Computed values

a tetragonal Sc$_{3}$Mo$_{4}$(100) slab in I4/mmm (6.3 Å slab) was studied in r2SCAN, where its average nearest-neighbor distance ⟨d$_{NN}$⟩ equals 2.640 Å, its z$_{max}$ − z$_{min}$ of the slab's atomic positions equals 5.122 Å and its minimum nearest-neighbour distance equals 2.404 Å.

Within PBEsol, a neutral H interstitial (H$_{\mathrm{i}}$) in rhombohedral MgZn$_{2}$WO$_{6}$ in R3 (40-atom cell, μ$_{i}$ = μ$_{i}$(pure element)) is found to have an E$_{form}$ of 0.64 eV.

a cubic SiN$_{2}$(001) slab in Pa$\bar{3}$ (6.7 Å slab) was studied in HSEsol, where its valence band maximum below the vacuum level equals 6.67 eV.

Within PBEsol, orthorhombic ZrV$_{2}$N$_{4}$ in Cmcm is found to have a density of states within about 0.4 eV of the Fermi energy of 0.545 states/eV per atom.

Zn incorporated on the Mn sublattice (Zn$_{\mathrm{Mn}}$) in trigonal VMnGaC in P$\bar{3}$m1 (1 out of 8) was studied in r2SCAN, where its density of states within about 0.4 eV of the Fermi energy equals 0.476 states/eV per atom, its near-E$_{F}$ spin polarization equals -0.26 %, its M$_{tot}$ per cell equals 16.84 μB and its maximum site-projected spin moment equals 2.596 μB.

A neutral P-on-Ga antisite (next to 3 As and 1 P) in Ga3PAsSb in P3m1 (36-atom cell, from the pure elements) was studied in r²SCAN+D3(BJ)-ATM, where its E$_{form}$ equals 2.74 eV.

Within LDA, a neutral Pt vacancy (V$_{\mathrm{Pt}}$) in orthorhombic Fr$_{2}$PtTe$_{2}$ in Immm (35-atom cell, μ$_{i}$ = μ$_{i}$(pure element)) (remark: doubtful: it includes the strain energy of another functional's geometry) is found to have an E$_{form}$ of 1.98 eV.

NiGaF6 in R-3 was studied in PET-OMat-S (machine-learned potential) (remark: without LO-TO splitting), where its ω$_{max}$(Γ) equals 641 cm⁻¹.

Within HSE06, monoclinic Au$_{7}$Ag$_{5}$ in C2/m is found to have a density of states within about 0.4 eV of the Fermi energy of 0.229 states/eV per atom.

a monoclinic Zr$_{6}$N$_{5}$O(010) slab in C2/m (9.7 Å slab) was studied in r2SCAN, where its work function equals 3.54 eV.

triclinic Y$_{3}$Sb in P1 was studied in PBEsol, where its density of states within about 0.4 eV of the Fermi energy equals 1.362 states/eV per atom.

trigonal CuGa$_{3}$Ge in P3$_{1}$21 was studied in PET-OMat-S (machine-learned potential), where its formation energy per atom equals 0.02 eV per atom.

Within PET-OMat-S (machine-learned potential), Zr incorporated on the Ta sublattice (Zr$_{\mathrm{Ta}}$) in tetragonal TiTaMo$_{2}$ in P4/mmm (1 out of 8) is found to have a substitution energy E$_{sub}$ of 0.68 eV.

Within HSE06, a cubic Pu$_{3}$Ga(111) slab in Pm$\bar{3}$m (5.1 Å slab) (remark: not the ground state) is found to have a work function of 2.97 eV.

Within r²SCAN+D3(BJ), Au incorporated on the Zn sublattice (Au$_{\mathrm{Zn}}$) (site 1 of 3) in 6H-zinc sulfide (1 out of 24) (remark: doubtful: the moment doesn't fit the electron count, so bands are partly filled on this k-mesh) is found to have a M$_{tot}$ per cell of 0.775 μB and a maximum site-projected spin moment of 0.197 μB.

Within HSE03, a thin (101)-oriented layer of manganese(II) nitride (ca. 11 Å thick) (remark: not the ground state) is found to have a maximum site-projected spin moment of 2.968 μB.

Within PET-OMat-S (machine-learned potential), a monoclinic Li$_{3}$Tl$_{2}$Br$_{5}$(010) slab in C2/m (4.2 Å slab) is found to have a surface energy per unit area of 0.11 J m⁻².

Within PBEsol, a triclinic Nb$_{4}$Ru$_{5}$Ir(100) slab in P$\bar{1}$ (8.9 Å slab) is found to have a work function of 4.28 eV.

Within BEEF-vdW, a neutral Au antisite on the Zn site (Au$_{\mathrm{Zn}}$) (8-fold site) in trigonal La$_{2}$Au$_{3}$Zn$_{6}$ in P31m (33-atom simulation cell) is found to have a density of states within about 0.4 eV of the Fermi energy of 0.597 states/eV per atom.

Within r2SCAN, orthorhombic manganese in Cmcm is found to have a density of states within about 0.4 eV of the Fermi energy of 1.240 states/eV per atom.

Bi incorporated on the Co sublattice (Bi$_{\mathrm{Co}}$) in double perovskite La$_{2}$CoPtO$_{6}$ (1 out of 4) was studied in r2SCAN, where its lattice parameter a equals 5.596 Å, its b-axis lattice constant equals 5.878 Å, its c-axis lattice parameter equals 9.775 Å, its avg. dopant–NN distance (6 neighbors) equals 2.254 Å and its relative change in volume per atom equals 4.860 %.

When Ru2Ge3 (Pbcn) is measured, the volume is 14.68 Å³/atom (diffraction). tetragonal Ru$_{2}$Ge$_{3}$ in I4/mmm was studied in r2SCAN, where its cell volume per atom equals 14.5 A^3/atom.

Within MACE-MPA-0 (machine-learned potential), orthorhombic Cs$_{2}$CdPb in Cmcm (remark: doubtful: it relaxed to a cell whose proportions differ from the given one's by over 8%) is found to have a bulk modulus B$_{0}$ of 10 GPa.

Within PBEsol, an orthorhombic Rh$_{2}$Sn(001) slab in Pnma (12.0 Å slab) is found to have a surface energy per unit area of 1.80 J m⁻².

orthorhombic Hf$_{6}$In$_{5}$Sb in Cmmm was studied in PET-OMat-S (machine-learned potential), where its cell volume per atom equals 21.8 A^3/atom.

Within r2SCAN, Cu incorporated on the Au sublattice (Cu$_{\mathrm{Au}}$) (site 2 of 3) in tetragonal Au$_{6}$Si in P4/mmm (1 out of 24) is found to have a density of states within about 0.4 eV of the Fermi energy of 0.300 states/eV per atom.

Within HSE06, a monoclinic Ca$_{6}$O$_{5}$F(010) slab in C2/m (15.2 Å slab) (remark: doubtful: it includes the strain energy of another functional's geometry) is found to have a surface energy per unit area of 0.84 J m⁻².

Within r2SCAN, trigonal Pt$_{2}$PdTe$_{6}$ in P$\bar{3}$1m is found to have a density of states within about 0.4 eV of the Fermi energy of 0.364 states/eV per atom.

Bi incorporated on the Se sublattice (Bi$_{\mathrm{Se}}$) in orthorhombic MgCd$_{2}$S$_{2}$Se in Imm2 (1 out of 5) was studied in LDA, where its M$_{tot}$ per cell equals 0.978 μB and its maximum site-projected spin moment equals 0.250 μB.

Within v2-sregTM, tetragonal TiW$_{8}$ in I4/mmm is found to have a density of states within about 0.2 eV of the Fermi energy of 0.340 states/eV per atom.

LiNbO3-type MgTiO3 in R3c was studied in PBEsol+DMFT, where its largest lasting magnetic moment of any d shell in the paramagnetic regime equals 0.000 μB and its maximum equal-time d-shell moment equals 1.169 μB.

Within r2SCAN, a neutral O interstitial (O$_{\mathrm{i}}$) in trigonal Zr$_{6}$CoSi$_{2}$ in P31m (27-atom simulation cell) is found to have a density of states within about 0.4 eV of the Fermi energy of 0.874 states/eV per atom.